Simulation summary

We ran phonons at Γ and the response to a field (r2SCAN+rVV10) on chalcopyrite CuGaTe2 (space group I-42d) and found that its total (electronic + ionic) dielectric constant passed to AMSET is 13.4 and its effective polar phonon energy is 25 meV.
We ran r2SCAN+rVV10 on B7H8O16Sm (space group P-1) and found that its cell volume per atom is 8.9 Å3/atom.
When GaGe3Rh4 (space group R3) is calculated with r2SCAN+rVV10, the bulk modulus is 162 GPa.
We ran r2SCAN on Ca2Ru2O7 (space group Fd-3m) and found that its stabilisation energy of non-collinear magnetic order with respect to the lowest-energy collinear order is 0.0 meV per magnetic atom, its noncollinear stabilization energy with the crystal structure held fixed is 0.0 meV per magnetic atom, its energy gain of noncoplanar order over the lowest coplanar or collinear state is 0.0 meV per magnetic atom, its energy gain ΔE of the lowest spin order identified, collinear or noncollinear, vs. the candidate's own order is 0.0 meV per magnetic atom, its net moment per magnetic atom from an unconstrained noncollinear calculation is 0.00 μB and its magnetisation with non-collinear order allowed is 0.00 T.
When SeSi (space group Cmc2_1) is calculated with HSE06, the smallest HSE06 direct gap between the first and second conduction bands near the band edge (up to 5 eV) is 1.16 eV.
When Al2TeS2 (space group I41md) is calculated with DD-r2SCANH with spin-orbit coupling, the excess of the smallest direct bandgap over the fundamental bandgap at the DD-r2SCANH level is 0.04 eV.
We ran r2SCAN on C2GaNb5 (space group Immm) and found that its magnetization M is 0.00 μ_B/atom.
We ran r2SCAN, from the elastic constants on AgAlTe2 (space group I-42d) and found that its compressional wave speed in the polycrystal is 3.66 km s⁻¹, its polycrystalline shear wave velocity vs is 1.82 km s⁻¹ and its elastic Debye temperature is 192 K.
We ran r2SCAN on Ni6Y3Zn5 (space group Immm) and found that its magnetization M is 0.00 μ_B/atom.
We ran r2SCANh on HgP2 (space group P6_3/mmc) and found that its theoretical lowest direct bandgap is 0.86 eV, its theoretical Eg (with SOC) is 0.64 eV, its calculated density is 6.14 g cm⁻³ and its decomposition energy ΔEd (compound minus competing phases) is 53 meV atom⁻¹.
When NiWO4 (space group P2/c) is calculated with r2SCAN, the bulk modulus is 175 GPa. Experiment gives it a bulk modulus of 137 GPa (monoclinic wolframite, powder, high-pressure synchrotron XRD).
When Ni3Fe2(HPO3)4(SeO3)2·2H2O (space group P-1) is calculated with r2SCAN+U, the theoretical lowest direct bandgap is 1.98 eV.
We ran r2SCAN+rVV10 on InSb-IV (space group Cmcm) and found that its calculated density is 7.03 g cm⁻³, its decomposition energy ΔEd (compound minus competing phases) is 136 meV atom⁻¹, its cohesive energy of the solid is 2.79 eV per atom and its density of states at the Fermi energy is 0.32 per eV per atom. In experiments on InSb (F-43m), the density is 5.77 g/cm³ (300 K) and the cohesive energy is 523 kJ/mol, or 2.71 eV per atom (298 K, enthalpy of atomization at 25 C).
We ran r2SCAN on RbLaFe4As4 (space group P4/mmm) and found that its theoretical energy band gap is 0.00 eV.
We ran Boltzmann equation in r2SCAN+rVV10 on CuInSe4Sn (space group I-4) and found that its fraction of the phonon thermal conductivity carried by interband tunneling at 300 K (r2SCAN BTE) is 1.50 %, its lattice thermal conductivity anisotropy ratio κ_max/κ_min at 300 K (BTE, r2SCAN) is 1.40, its smallest principal value of the lattice thermal conductivity tensor at 300 K from the Boltzmann transport equation with r²SCAN is 3.44 W/mK, its mean ratio of phonon line width to phonon frequency at 300 K (DFT-BTE, r2SCAN) is 1.31 %, its mean κ_lat at T = 300 K obtained by solving the phonon Boltzmann equation with r2SCAN force constants is 3.90 W/mK and its mean phonon thermal conductivity κph at 300 K and 20 nm grain size calculated using r2SCAN with van der Waals corrections is 1.16 W/mK.
We ran r2SCAN on MgPSbSi (space group I2_12_12_1) and found that its cell volume per atom is 25.1 Å3/atom.
When CdLaTl (space group P6_3/mmc) is calculated with r2SCAN, the cell volume per atom is 28.3 Å3/atom.
When GeTi2 (space group P-62m) is calculated with r2SCAN, the transport spin polarization (negative if minority spins dominate) is 0.00 %, the lowest plasma frequency ωp along any direction is 1.57 eV, the largest principal value of the plasma frequency tensor is 3.96 eV, the ρλ product is 21.1 10⁻¹⁶ Ω m², the product of bulk resistivity and mean free path along the most favourable axis is 9.2 10⁻¹⁶ Ω m² and the worst-axis ρλ product is 58.9 10⁻¹⁶ Ω m².
We ran r2SCAN+rVV10 on F2N5PS3 (space group R3m) and found that its magnetization M is 0.00 μ_B/atom.
When Fe9O10 (space group P-1) is calculated with r2SCAN+U, the formation energy from the elements is -1.48 eV per atom.
When Sr3Ga8 (space group Immm) is calculated with r2SCAN, the cell volume per atom is 23.3 Å3/atom.
We ran HSE06 on In2MgS4 (space group Fd-3m) and found that its HSE06 Fermi surface complexity factor for electrons is 2.3, its smallest principal electron effective mass (HSE06) is 0.39 m₀, its HSE06 conduction-band effective mass in the heavy-mass direction is 0.39 m₀, its minimum vertical separation between the two lowest conduction bands near the CBM (HSE06) is 0.01 eV, its assured Nv*K* for electrons (HSE06) is 2.3 and its assured electron density-of-states effective mass (HSE06) is 0.68 m₀.
We ran r2SCAN on AsCaPd2 (space group Pnma) and found that its formation energy from the elements is -0.87 eV per atom.
When the wurtsalt N2ZnZr(10-11) surface (space group P3m1) is calculated with r2SCAN, the surface energy is 1.40 J/m².